Simulation summary

Li₂V₆O₁₃ in C2/m was studied in PBE+U, where its length of lattice vector a equals 12.12 Å, its b-axis length equals 3.706 Å, its c lattice constant equals 11.15 Å and its ∠(a, c) of the conventional cell equals 101.1 degrees. Measurements on Li2V6O13 (C2/m) find a = 11.857, b = 3.66, c = 10.909 Å (single crystal, 293 K, single-crystal X-ray diffraction, on the paper's own axes).

Within HSE06, ordered Hf₀.₅Ti₀.₅O₂ in I4̄m2 (at 5 GPa) is found to have a calculated direct band gap of 4.059 eV.